Computed values

Task: estimate the r²SCAN+U result for monoclinic nickel orthotellurate (space group C2, #5).
Answer: formation energy per atom -1.20 eV atom⁻¹
When Ni3TeO6 (R3) is measured, the formation enthalpy is -1265 kJ/mol (powder, 298 K, transpiration vapour pressure).

Task: estimate the r²SCAN result for rhombohedral CdSc<sub>2</sub>HfO<sub>6</sub> (cadmium scandium hafnium oxide) (space group R3, #146).
Answer: mean atomic volume 12.3 Å3/atom

Task: estimate the GGA-PBE result for SrRu2Si2 (space group I4/mmm) (no spin).
Answer: mean atomic volume 18.5 Å3/atom

Q: What does r²SCAN give for monoclinic Lu<sub>2</sub>IrO<sub>5</sub> (lutetium iridium oxide) (space group C2/m, #12)?
A: The shear modulus of elasticity is 66 GPa and the Young's modulus is 176 GPa.